HfZrO4 (I41/a), -0.5% biaxial strain in the (001) plane by HSE06@PBE -> calculated energy band gap 6.30 eV
AgHgAl2O4 (silver mercury aluminum oxide) (P-6m2) by vdW-DF-C09 -> calculated energy band gap 0.00 eV
V5RuGe2 (vanadium ruthenium germanide) (P-4m2) by OFR2 (remark: doubtful: it includes the strain energy of another functional's geometry) -> E_f -0.44 eV/atom
NbRu4Al3 (Cmmm), +0.8% biaxial strain in the (100) plane by HSE06 -> calculated energy band gap 0.00 eV
Sc2MoS (scandium molybdenum sulfide) (R-3m) by r2SCAN -> cell volume per atom 18.7 A^3/atom
NbZr5N5 (niobium zirconium nitride) (C2/m) by r2SCAN -> density of states N(E) averaged over approximately EF ± 0.4 eV 0.417 states/eV per atom
CsAu (Pm-3m), at 8 GPa by PBEsol -> a-axis lattice constant 3.822 angstrom, mass per unit volume 9.815 g/cm³, average distance from each atom to its closest neighbor 3.310 angstrom, minimum first-shell distance around Cs 3.310 angstrom, maximum distance from Cs to its first-shell neighbors 3.310 angstrom, (V − V0)/V0 -23.02 % [expt.: CsAu (CsCl type, Pm-3m) at ambient pressure: density 7.065 g/cm³; CsAu (Pm-3m) at ambient pressure: a = 4.263 Å (X-ray diffraction)]
Ti4Ga2Sn5Ge (titanium gallium tin germanide) (Cm) by AM05 -> density of states N(E) averaged over approximately EF ± 0.4 eV 0.442 states/eV per atom